Computed values

formula	space group	system	expt.	method	remark	result
ScB2N3	R32	-	-	r2SCAN+D3(BJ)	-	calculated band gap 0.00 eV
NbO6RuSr2	C2/m	uniaxial strain ∥ [010]: +1%	-	PBE	-	magnetic moment 0.10 μB/atom
Mg2SSe	P-4m2	biaxially strained by +2% in the (001) plane	-	PBEsol	-	E_strained − E_unstrained 2.425 meV per atom; average of the two in-plane principal stresses (tension taken as positive) 0.774 GPa
LiNiO7P2	C2	biaxially strained by +1.6% in the (100) plane	-	HSEsol	-	largest local magnetic moment (spin contribution) 0.973 μB
dicobalt germanide	P6_3/mmc	external pressure of 6 GPa	-	PBEsol	-	density of electronic states g(E) within roughly 0.2 eV on either side of the Fermi level 1.022 states/eV per atom
Al4As2NP	R3m	-	-	PBEsol	-	density 3.327 g/cm^3; mean nearest-neighbour distance 2.225 angstrom; unit-cell edge length a 3.754 angstrom; unit cell dimension c 37.14 angstrom; average distance from the Al site to its first coordination shell 2.307 angstrom
L10 NiPt	-	-	-	PBEsol	-	density 16.42 g/cm^3; mean nearest-neighbour distance 2.603 angstrom; unit-cell edge length a 2.683 angstrom; unit cell dimension c 3.565 angstrom; average Ni-site bond length (12 nearest neighbors) 2.630 angstrom
HgS2Zn	P3m1	same cell size and shape as HgZnSe2	-	LDA	without LO-TO splitting	highest-frequency Γ mode without LO–TO splitting 269 cm⁻¹
fluorite-type CoSi2	Fm-3m	-	CoSi2 (Fm-3m): bulk modulus 158 GPa (298 K, 660 A film on Si(100), from fitted C11 and C12, Brillouin scattering)	MACE-MPA-0 (machine-learned potential)	-	incompressibility 194 GPa
löllingite-type ruthenium diarsenide	-	external pressure of 4 GPa	RuAs2 (Pnnm) at ambient pressure: volume 16.61 Å³/atom (diffraction)	r²SCAN	-	volume 16.5 A^3/atom
filled skutterudite Fe4Sb12Sr	-	-	-	r2SCAN+rVV10	-	magnetic moment 0.12 μB/atom
LiPtCu	Imma	-	-	SevenNet-0 (machine-learned potential)	-	lowest zone-center optical phonon frequency (negative if imaginary) 44.06 cm⁻¹
Ca2Ge	P63/mmc	-	Ca2Ge (P63mc): volume 31.39 Å³/atom (diffraction)	SevenNet-0 (machine-learned potential)	-	volume 27.2 A^3/atom
magnesium sulfide	F-43m	-	-	PBE	-	arithmetic mean of the Voigt and Reuss shear moduli 19.50 GPa; Young's modulus (Voigt–Reuss–Hill average) 52.26 GPa; c44 29.84 GPa; shear sound speed (polycrystalline) 3.137 km/s; elastic Debye temperature θD 365.5 K
O4TiV	P-42_1m	biaxially strained by +1.5% in the (001) plane	-	PBEsol	-	magnetic moment 0.17 μB/atom
Mo3Nb3CN5	P4mm	-	-	PBEsol	-	density of electronic states g(E) within roughly 0.4 eV on either side of the Fermi level 0.429 states/eV per atom
CrB-type CuZr	-	ε = +3% along [001], all other strain components zero	-	MEAM (force field)	doubtful: it relaxed to a cell whose proportions differ from the given one's by over 8%	E_strained − E_unstrained 7.649 meV per atom; σ (uniaxial, tension positive) 4.542 GPa
tetradymite-type Sb2SeTe2	-	uniaxial strain ∥ [0001]: +1.2%	unstrained Sb2SeTe2 (rhombohedral tetradymite-type, R-3m): highest zone-centre phonon 168 cm⁻¹ (300 K, polarised micro-Raman)	PET-MAD-S 1.6+D3(BJ) (machine-learned potential)	without LO-TO splitting	highest-frequency Γ mode without LO–TO splitting 186 cm⁻¹
BiLuO6Sc2	P4/mmm	-	-	PBEsol	-	volume 12.7 A^3/atom
Ni3Sb	Pm-3m	-	-	PBEsol	-	lowest zone-center optical phonon frequency (negative if imaginary) 166.1 cm⁻¹
zinc-blende iron mononitride	F-43m	-	-	PBE	without LO-TO splitting	highest-frequency Γ mode without LO–TO splitting 624 cm⁻¹
BaSrTi2O6	P4/mmm	+1.5% uniaxial strain along [001]	-	PBEsol	-	volume 12.3 A^3/atom
HfO8Si2Zr	P2/m	same cell size and shape as HfZrTi2O8	-	PBE	-	calculated minimum vertical band gap 1.637 eV
TaMo2N3	P-3m1	-1.5% biaxial strain in the (10-10) plane	-	PBEsol	-	density of electronic states g(E) within roughly 0.4 eV on either side of the Fermi level 0.404 states/eV per atom; E_strained − E_unstrained 10.10 meV per atom; average of the two in-plane principal stresses (tension taken as positive) -11.01 GPa